Calculated properties

r²SCAN run on Cd2RbCsP2 in P4mm, +0.8% biaxial strain in the (001) plane (remark: without LO-TO splitting) finished: top optical phonon = 240 cm⁻¹
r2SCAN+D3(BJ) run on Hf2SnS2Se4 in P3m1, -1.5% biaxial strain in the (0001) plane (remark: without LO-TO splitting) finished: top optical phonon = 341 cm⁻¹
PET-OMat-S (machine-learned potential) run on Sr2NiAuP2 in P-6m2 (remark: without LO-TO splitting) finished: top optical phonon = 291 cm⁻¹
GGA-PBEsol run on zinc(II) sulfide (ZnS) in P3m1, -0.5% biaxial strain in the (10-10) plane (remark: without LO-TO splitting) finished: top optical phonon = 341 cm⁻¹ [experimental value: unstrained ZnS (F-43m): highest zone-centre phonon = 278 cm⁻¹ (at 16 K, by Raman scattering)]
GGA-PBEsol run on RuZr3 in Immm (remark: without LO-TO splitting) finished: top optical phonon = 227 cm⁻¹
HSE run on ZnAl2O4 spinel in Fd-3m, -2.25% uniaxial strain along [110] (remark: without LO-TO splitting) finished: top optical phonon = 794 cm⁻¹ [experimental value: unstrained ZnAl2O4 (Fd-3m): highest zone-centre phonon = 758 cm⁻¹ (single crystal, Raman)]
PET-MAD-S 1.6+D3(BJ) (machine-learned potential) run on Rb4SSe in P4/mmm, +1% biaxial strain in the (001) plane (remark: without LO-TO splitting) finished: top optical phonon = 162 cm⁻¹
GGA-PBEsol run on HgMg3Te4 in P-43m, at 6 GPa (remark: without LO-TO splitting) finished: top optical phonon = 309 cm⁻¹
MACE-MPA-0 (machine-learned potential) run on HgAgAsO4 in I-4 (remark: without LO-TO splitting) finished: top optical phonon = 734 cm⁻¹
GGA-PBEsol run on La2PtAl in Amm2 (remark: without LO-TO splitting) finished: top optical phonon = 273 cm⁻¹
PET-OMAD-S (machine-learned potential) run on GaAl2InP2Sb2 in Pm, on the lattice of InAl2GaAs2Sb2 (remark: without LO-TO splitting) finished: top optical phonon = 390 cm⁻¹
PET-OMat-S (machine-learned potential) run on Cu2CoSiS4 in Pc (remark: not the ground state; without LO-TO splitting) finished: top optical phonon = 467 cm⁻¹
r²SCAN run on Nb2Cu4TlKS8 in Pm, +2% biaxial strain in the (100) plane, other dimensions held (remark: without LO-TO splitting) finished: top optical phonon = 443 cm⁻¹
GGA-PBEsol run on Ga5RhSc in P4/mmm (remark: without LO-TO splitting) finished: top optical phonon = 266 cm⁻¹
r²SCAN run on AlRhRu in Cmcm (remark: without LO-TO splitting) finished: top optical phonon = 352 cm⁻¹
HSE06+D3 run on SnZrSSe3 in P3m1 (remark: without LO-TO splitting) finished: top optical phonon = 318 cm⁻¹
GGA-PBEsol run on TiAuB in P-3m1 (remark: without LO-TO splitting) finished: top optical phonon = 927 cm⁻¹
r²SCAN run on Cu2MgSiS3Se in Cm (remark: without LO-TO splitting) finished: top optical phonon = 493 cm⁻¹
r²SCAN run on Hf2Co3Al in Cmmm (remark: without LO-TO splitting) finished: top optical phonon = 308 cm⁻¹
rVV10 run on As4Se5 in P2_1/m (remark: without LO-TO splitting) finished: top optical phonon = 229 cm⁻¹
r²SCAN run on GaAg2Ce in Fm-3m (remark: without LO-TO splitting) finished: top optical phonon = 142 cm⁻¹
PET-OMat-S+D3(BJ) (machine-learned potential) run on Na2KP in Fm-3m (remark: without LO-TO splitting) finished: top optical phonon = 179 cm⁻¹
SCC-DFTB (tight binding) run on hexagonal diamond Si in P63/mmc, +2% biaxial strain in the (11-20) plane, other dimensions held (remark: without LO-TO splitting) finished: top optical phonon = 499 cm⁻¹ [experimental value: unstrained Si (4-layer polytype, P63/mmc): highest zone-centre phonon = 516 cm⁻¹ (powder, Raman at room temperature)]
HSE run on IrSr2O3 in Immm, on the lattice of Ba2IrO3 (remark: without LO-TO splitting) finished: top optical phonon = 706 cm⁻¹
HSE run on anti-ThCr2Si2-type BiLa2O2, +1.12% shear strain between [001] and [100] (remark: without LO-TO splitting) finished: top optical phonon = 440 cm⁻¹
r²SCAN run on SrLa2SnO6 in R-3, -3% uniaxial strain along [11-20] (remark: without LO-TO splitting) finished: top optical phonon = 638 cm⁻¹
r²SCAN run on ZnAgPd2 in Fm-3m, at 12 GPa (remark: without LO-TO splitting) finished: top optical phonon = 227 cm⁻¹
HSE run on CuPt2Rh in Pmmm (remark: without LO-TO splitting) finished: top optical phonon = 217 cm⁻¹
r2SCAN+D3(BJ) run on AsSeBr in R3m (remark: without LO-TO splitting) finished: top optical phonon = 266 cm⁻¹
r²SCAN run on Pd5Al in C2/m, on the lattice of Pd5Sn (remark: without LO-TO splitting) finished: top optical phonon = 199 cm⁻¹
GGA-PBEsol run on hafnium mononitride (HfN) in P6_3/mmc (remark: without LO-TO splitting) finished: top optical phonon = 667 cm⁻¹
AM05 run on wurtzite magnesium telluride in P6_3mc, +4.5% shear strain between [11-20] and [1-100] (remark: without LO-TO splitting) finished: top optical phonon = 258 cm⁻¹